[r2SCAN+SOC] Sr2SnGe2 [P4/mbm], neutral Ge-on-Sn antisite defect, 30-atom cell, from the pure elements (remark: doubtful: it includes the strain energy of another functional's geometry): E_f = 0.60 eV
[r2SCAN+D3(BJ)] HfZrVS6 [Cm]: lattice parameter a = 13.08 Å, lattice parameter b = 3.590 Å, unit-cell parameter c = 8.399 Å, density ρ = 4.487 g/cm³, average nearest-neighbor distance ⟨dNN⟩ = 2.439 Å, angle β between the conventional lattice vectors a and c = 105.7 degrees
[SevenNet-l3i5 (machine-learned potential)] Pt3Pd3GeSi2 [P3], neutral Pd vacancy, 27-atom cell, from the pure elements: E_f = 0.83 eV
[DFT (LDA)] Zr2O (001) surface [P42/mnm], 8.1 Å film: work function φ = 3.57 eV
[DFT-HSE06] Sc2NiCu6 (100) surface [C2/m], 10.9 Å film: work function φ = 4.20 eV
[PET-OMAD-S (machine-learned potential)] SrIn2P2 [R-3m]: mean atomic volume = 25.7 A^3/atom [expt.: SrIn2P2 (P63/mmc): volume 25.86 Å³/atom (90 K, diffraction)]
[DFT-HSE06] EuIrSn2 [Cmcm], (010) surface, 11.0 Å film: D(E) averaged from about 0.2 eV below to about 0.2 eV above EF = 0.328 states/eV per atom, spin polarization near EF = 7.57 %, largest atomic spin magnetic moment = 6.983 μB
[DFT-PBEsol] Zr4CuGa (101) surface [P4/mcc], 8.1 Å film: D(E) averaged from about 0.2 eV below to about 0.2 eV above EF = 1.082 states/eV per atom
[DFT-r2SCAN] Sr2Cu2SSeF2 [P4mm], neutral F vacancy, 32-atom cell: average outward relaxation of the first-neighbor shell around the defect = 0.023 Å, largest displacement of a host atom = 0.025 Å
[optB88-vdW] CoPtNiSi3 (11-20) surface [R3m], 5.6 Å film: theoretical band gap = 0.00 eV
[GAM] NbCoAl [Amm2], neutral Nb vacancy (next to 7 Al, 5 Co and 4 Nb), 36-atom cell: D(E) averaged from about 0.4 eV below to about 0.4 eV above EF = 0.982 states/eV per atom
[DFT-HSE06] CaZn2AlSi [I-4m2], neutral Ca vacancy, 25-atom cell, from the pure elements (remark: doubtful: it includes the strain energy of another functional's geometry): E_f = 2.74 eV
[r2SCAN+D3(BJ)-ATM+SOC] Mg2HgZnS4 [I-42m]: conduction-band effective mass = 0.22 m_e
[DFT-HSE06] ZrTa3C4 [Pmmm], Zr-site Ti, 1 in 4 (remark: doubtful: it includes the strain energy of another functional's geometry): substitution energy E_sub = -0.10 eV
[MS-PBEl] Au3Ag2Zn2 [C2/m], Zn-site Cu, 1 in 8: D(E) averaged from about 0.4 eV below to about 0.4 eV above EF = 0.256 states/eV per atom
[r2SCAN+D3(BJ)] Na2HgSnSe4 [I-4], Hg-site Ag, 1 in 4 (remark: doubtful: it includes the strain energy of another functional's geometry): substitution energy E_sub = 0.75 eV
[DFT-r2SCAN] monoclinic Ga2S3 [Cc], Ga-site Pb (site 2 of 2), 1 in 12: theoretical max. energy gap near EF = 1.331 eV, theoretical electronic gap between occupied and empty levels = 0.273 eV [expt.: undoped Ga2S3 (Cc): band gap 3.2 eV]
[DFT-r2SCAN] Sc2MnFeCGe2 (010) surface [Cm], 5.5 Å film: magnetic moment per atom = 0.65 μ_B/atom
[DFT-r2SCAN] Pb5ZnS5Te [P1], neutral Pb vacancy (next to 3 S), 24-atom cell: average outward relaxation of the first-neighbor shell around the defect = 0.186 Å, largest displacement of a host atom = 0.415 Å
[DFT-r2SCAN] YNi4As2 [P42/mnm], neutral Y vacancy, 28-atom cell, from the pure elements: E_f = 3.62 eV
[PBEsol+SOC] La2AlSi (010) surface [Amm2], 4.5 Å film: work function φ = 2.92 eV
[DFT-PBEsol] Zn4SeTe3 [Cm]: formation energy from the elements = -0.44 eV atom⁻¹
[PBE0] Cu2InBS4 [I-4], S-site Sb, 1 in 20 (remark: doubtful): theoretical max. energy gap near EF = 1.447 eV
[DFT-HSE06] Mg2CdZnTe4 [Amm2]: theoretical max. energy gap near EF = 2.262 eV, theoretical electronic gap between occupied and empty levels = 2.262 eV
[DFT-r2SCAN] D022 TaAl3, Al-site Fe (site 1 of 2), 1 in 27: lattice parameter a = 3.837 Å, unit-cell parameter c = 8.491 Å, average distance from the dopant site to its 12 nearest neighbors = 2.795 Å, relative change in mean atomic volume = -0.107 %
[TPSSh] LaHBr2 [P63/mmc], neutral La vacancy, 32-atom cell: theoretical max. energy gap near EF = 1.990 eV, theoretical electronic gap between occupied and empty levels = 1.990 eV, total magnetization of the cell = 1 μB, largest atomic spin magnetic moment = 0.229 μB
[GW (G0W0 from r2SCAN)] Cd2Zn3STe4 [Cm], neutral S vacancy, 40-atom cell: theoretical max. energy gap near EF = 1.809 eV, theoretical electronic gap between occupied and empty levels = 1.809 eV
[DFT-PBEsol] Mg2Sc2Ag3 [R-3m]: mean atomic volume = 20.1 A^3/atom
[optB88-vdW] CsLiCl2 [P4/nmm], Br substituting for Cl (6-fold site), 1 in 16 (remark: doubtful: it includes the strain energy of another functional's geometry): substitution energy E_sub = 0.37 eV
[PET-MAD-S 1.6 (machine-learned potential)] Sc5ZrSb6 [C2/m]: formation energy from the elements = -1.07 eV atom⁻¹
[TASK] SrCaGe (100) surface [P4/nmm], 17.1 Å film: VBM depth below vacuum = 2.47 eV
[HSEsol] Hf2Si [P-62m]: D(E) averaged from about 0.2 eV below to about 0.2 eV above EF = 0.292 states/eV per atom